Computed values

Formula, Symmetry, System, Theory, Remark, Result, expt.
BaSrIn6, Fm-3m, -, PET-MAD-S 1.6 (machine-learned potential), -, cell volume per atom 29.6 Å^3/atom, -
SnSSe, -, nanosheet, PBEsol, doubtful, ionization potential (IP) 6.29 eV, -
lead tin oxide (PbSnO₂), P4mm, -, LDA, -, calculated bandgap energy 0.40 eV, -
HfTa2Nb2C5, R3m, -, SevenNet-0 (machine-learned potential), -, cell volume per atom 11.6 Å^3/atom, -
C, -, "nanosheet, in-plane uniaxial ε = +1%, ⊥ shortest lattice translation", PET-OMAD-S (machine-learned potential), without LO-TO splitting, ω_max(Γ) 1559 1/cm, -
BaHf2O5, C2/m, +2.25% uniaxial strain along [010], PBEsol, -, cell volume per atom 14.8 Å^3/atom, -
Sr-Ga compound SrGa₂, P6/mmm, -0.8% strain applied along the [11̄00] axis, PBEsol, -, cell volume per atom 25.2 Å^3/atom, -
cesium chromium fluoride (Cs₃CrF₇), P4/mbm, -, PBE+U, -, cell volume per atom 21.3 Å^3/atom, volume = 19.99 Å³/atom (diffraction)